LaInO3 in P63/mmc, -2% uniaxial strain along [11-20] | DFT-r2SCAN | lattice constant c: 12.42 Å | density: 6.422 g/cm³ | mean distance to the nearest neighbour: 2.170 Å | shortest distance from La to its first shell of neighbours: 2.421 Å | longest distance from La to its first shell of neighbours: 2.439 Å | mean transverse strain: 0.702 %
tetragonal TiAu2 in I4/mmm, under biaxial strain of +1.2% in the (100) plane | DFT-r2SCAN | lattice constant c: 8.691 Å | density: 14.44 g/cm³ | mean distance to the nearest neighbour: 2.806 Å | shortest distance from Au to its first shell of neighbours: 2.806 Å | longest distance from Au to its first shell of neighbours: 2.922 Å | strain normal to the (100) plane: -1.972 %; vs measured: unstrained TiAu2 (I4/mmm): c = 8.538 Å
trigonal Mg2CdO3 in P-3m1, under biaxial strain of +1.6% in the (10-10) plane | DFT-r2SCAN | lattice constant c: 7.834 Å | density: 5.368 g/cm³ | mean distance to the nearest neighbour: 2.149 Å | shortest distance from Cd to its first shell of neighbours: 2.337 Å | longest distance from Cd to its first shell of neighbours: 2.358 Å | strain normal to the (10-10) plane: -1.002 %
hexagonal HgGaSe in P-6m2 | DFT-r2SCAN (remark: doubtful) | lattice constant c: 13.94 Å
tetragonal CaMo2O4 in I41/amd, uniaxial [100] strain of +2.4% | DFT-HSE06 | lattice constant c: 7.276 Å | density: 5.728 g/cm³ | mean distance to the nearest neighbour: 2.137 Å | shortest distance from Mo to its first shell of neighbours: 2.116 Å | longest distance from Mo to its first shell of neighbours: 2.158 Å | mean transverse strain: -0.726 %
tetragonal CuInTe2 in I-42d, uniaxial [100] strain of -3% | DFT-r2SCAN | lattice constant c: 12.63 Å | density: 5.980 g/cm³ | mean distance to the nearest neighbour: 2.640 Å | shortest distance from Cu to its first shell of neighbours: 2.580 Å | longest distance from Cu to its first shell of neighbours: 2.580 Å | mean transverse strain: 1.162 %; vs measured: unstrained CuInTe2 (I-42d): a = 6.179, c = 12.36 Å; unstrained CuInTe2 (chalcopyrite, I-42d): density 6.1 g/cm³
rhombohedral K2ZnGeCl6 in R3 | DFT-HSE06 (remark: doubtful: two programs disagree under PBEsol) | lattice constant c: 22.33 Å
CsNaSn2Cl6 in R3 | DFT-r2SCAN (remark: doubtful: two programs disagree under PBEsol) | lattice constant c: 18.86 Å
tetragonal MgZnPb2As4 in I-4, uniaxial [100] strain of +1.2% | DFT-r2SCAN | lattice constant c: 12.20 Å | density: 5.956 g/cm³ | mean distance to the nearest neighbour: 2.556 Å | shortest distance from Mg to its first shell of neighbours: 2.612 Å | longest distance from Mg to its first shell of neighbours: 2.613 Å | mean transverse strain: -0.433 %
rhombohedral InAl3PSb3 in R3m, uniaxial [11-20] strain of -1% | DFT-HSE06 | lattice constant c: 42.25 Å | density: 4.356 g/cm³ | mean distance to the nearest neighbour: 2.571 Å | shortest distance from P to its first shell of neighbours: 2.365 Å | longest distance from P to its first shell of neighbours: 2.614 Å | mean transverse strain: 0.247 %
orthorhombic V2MoO8 in Cmm2, uniaxial [010] strain of -2.25% | DFT-r2SCAN (remark: doubtful: two programs disagree under PBEsol) | lattice constant c: 4.234 Å; vs measured: V2MoO8 (Cmm2): a = 3.62, b = 19.4, c = 4.13 Å (diffraction, on the paper's own axes)
tetragonal ZrTiPt2Si2 in P-4m2, under biaxial strain of -2.4% in the (100) plane | DFT-r2SCAN | lattice constant c: 5.851 Å | density: 9.305 g/cm³ | mean distance to the nearest neighbour: 2.531 Å | shortest distance from Pt to its first shell of neighbours: 2.491 Å | longest distance from Pt to its first shell of neighbours: 2.648 Å | strain normal to the (100) plane: 2.015 %
LaZnPO in R-3m, -1.5% uniaxial strain along [11-20] | DFT-HSE06 | lattice constant c: 31.62 Å | density: 5.676 g/cm³ | mean distance to the nearest neighbour: 2.409 Å | shortest distance from Zn to its first shell of neighbours: 2.418 Å | longest distance from Zn to its first shell of neighbours: 2.545 Å | mean transverse strain: 0.396 %
NaInSnF6 in P312 | DFT-r2SCAN (remark: doubtful: two programs disagree under PBEsol) | lattice constant c: 5.574 Å
trigonal HfW2O8 in P-3m1, under biaxial strain of +1.6% in the (0001) plane | HSE06+D3 (remark: doubtful: two programs disagree under rVV10) | lattice constant c: 5.990 Å | density: 6.122 g/cm³ | strain normal to the (0001) plane: -3.234 %
Cs2PdF6 in P-3m1 | DFT-r2SCAN (remark: doubtful: two programs disagree under PBEsol) | lattice constant c: 5.018 Å
tetragonal PbO, uniaxial [001] strain of -1.5% | r²SCAN+rVV10 (remark: doubtful: the pseudopotential, basis or grid may have caused an error) | lattice constant c: 4.914 Å; vs measured: unstrained PbO (red, tetragonal, P4/nmm): c = 5.02 Å (X-ray diffraction)
hexagonal MnCoGe, uniaxial [11-20] strain of -3% | DFT-r2SCAN | lattice constant c: 5.352 Å | density: 8.198 g/cm³ | mean distance to the nearest neighbour: 2.431 Å | shortest distance from Co to its first shell of neighbours: 2.318 Å | longest distance from Co to its first shell of neighbours: 2.738 Å | mean transverse strain: 1.026 %; vs measured: unstrained MnCoGe (P63/mmc): a = 4.067, c = 5.284 Å (neutron diffraction)
rhombohedral YCu2Al in R-3m | DFT-r2SCAN (remark: doubtful: two programs disagree under PBEsol) | lattice constant c: 13.32 Å
hexagonal Sn2CGe in P63mc, under biaxial strain of -1.2% in the (10-10) plane | DFT-r2SCAN | lattice constant c: 13.06 Å | density: 6.167 g/cm³ | mean distance to the nearest neighbour: 2.315 Å | shortest distance from Ge to its first shell of neighbours: 2.522 Å | longest distance from Ge to its first shell of neighbours: 2.605 Å | strain normal to the (10-10) plane: 0.871 %
hcp Ti, uniaxial [11-20] strain of +0.5% | DFT-r2SCAN | lattice constant c: 4.629 Å | density: 4.585 g/cm³ | mean distance to the nearest neighbour: 2.869 Å | shortest distance from Ti to its first shell of neighbours: 2.869 Å | longest distance from Ti to its first shell of neighbours: 2.951 Å | mean transverse strain: -0.148 %; vs measured: unstrained Ti (P63/mmc): density 4.5 g/cm³ (wire); unstrained Ti (α (hcp), P63/mmc): a = 2.95, c = 4.681 Å (XRD)
tetragonal BeGeN2 in I-42d, under biaxial strain of +0.8% in the (100) plane | DFT-r2SCAN | lattice constant c: 8.507 Å | density: 4.889 g/cm³ | mean distance to the nearest neighbour: 1.802 Å | shortest distance from Be to its first shell of neighbours: 1.780 Å | longest distance from Be to its first shell of neighbours: 1.782 Å | strain normal to the (100) plane: -0.681 %
tetragonal AlBN2 in P-4m2, uniaxial [100] strain of -4.5% | DFT-r2SCAN | lattice constant c: 8.313 Å | density: 3.522 g/cm³ | mean distance to the nearest neighbour: 1.683 Å | shortest distance from B to its first shell of neighbours: 1.597 Å | longest distance from B to its first shell of neighbours: 1.652 Å | mean transverse strain: 0.637 %
tetragonal BaMn2Sb2 in I4/mmm, uniaxial [100] strain of +2% | DFT-PBEsol (remark: not the ground state) | lattice constant c: 12.38 Å | density: 6.563 g/cm³ | mean distance to the nearest neighbour: 2.834 Å | shortest distance from Sb to its first shell of neighbours: 2.646 Å | longest distance from Sb to its first shell of neighbours: 2.653 Å | mean transverse strain: -0.731 %; vs measured: unstrained BaMn2Sb2 (tetragonal ThCr2Si2-type, I4/mmm): a = 4.397, c = 14.33 Å (single crystal, 300 K, single-crystal XRD)
rhombohedral SnGe3 in R-3m, uniaxial [11-20] strain of +3% | DFT-r2SCAN | lattice constant c: 40.83 Å | density: 5.316 g/cm³ | mean distance to the nearest neighbour: 2.497 Å | shortest distance from Ge to its first shell of neighbours: 2.459 Å | longest distance from Ge to its first shell of neighbours: 2.620 Å | mean transverse strain: -0.608 %
monoclinic AuInSe2 in C2 | DFT-PBEsol (remark: doubtful) | lattice constant c: 5.533 Å
tetragonal Pt2Cu5Ni in I4/mmm, under biaxial strain of +2% in the (100) plane | DFT-r2SCAN | lattice constant c: 7.513 Å | density: 12.57 g/cm³ | mean distance to the nearest neighbour: 2.549 Å | shortest distance from Cu to its first shell of neighbours: 2.549 Å | longest distance from Cu to its first shell of neighbours: 2.643 Å | strain normal to the (100) plane: -1.657 %
rhombohedral SiAsH in R3m | r²SCAN+D3(BJ) (remark: doubtful: two programs disagree under rev-vdW-DF2) | lattice constant c: 14.87 Å
ilmenite CdSnO3 in R-3, under biaxial strain of -1.2% in the (10-10) plane | DFT-r2SCAN | lattice constant c: 14.84 Å | density: 7.223 g/cm³ | mean distance to the nearest neighbour: 2.077 Å | shortest distance from Cd to its first shell of neighbours: 2.209 Å | longest distance from Cd to its first shell of neighbours: 2.479 Å | strain normal to the (10-10) plane: 1.103 %; vs measured: unstrained CdSnO3 (ilmenite, R-3): a = 5.453, c = 14.96 Å (298 K); unstrained CdSnO3 (perovskite type, Pnma): density 7.615 g/cm³ (X-ray cell volume)
delafossite CuInO2 in R-3m, uniaxial [11-20] strain of -0.75% | DFT-HSE06 | lattice constant c: 17.37 Å | density: 6.392 g/cm³ | mean distance to the nearest neighbour: 1.923 Å | shortest distance from Cu to its first shell of neighbours: 1.839 Å | longest distance from Cu to its first shell of neighbours: 1.839 Å | mean transverse strain: 0.193 %; vs measured: unstrained CuInO2 (delafossite, R-3m): a = 3.292, c = 17.388 Å
tetragonal Cu2CdTiS4 in I-42m, uniaxial [100] strain of -1% | DFT-r2SCAN | lattice constant c: 10.64 Å | density: 4.304 g/cm³ | mean distance to the nearest neighbour: 2.324 Å | shortest distance from Ti to its first shell of neighbours: 2.291 Å | longest distance from Ti to its first shell of neighbours: 2.291 Å | mean transverse strain: 0.423 %
monoclinic Te2SeSO8 in Cm, under biaxial strain of +3% in the (010) plane | DFT-r2SCAN (remark: doubtful: two programs disagree under PBEsol) | lattice constant c: 4.602 Å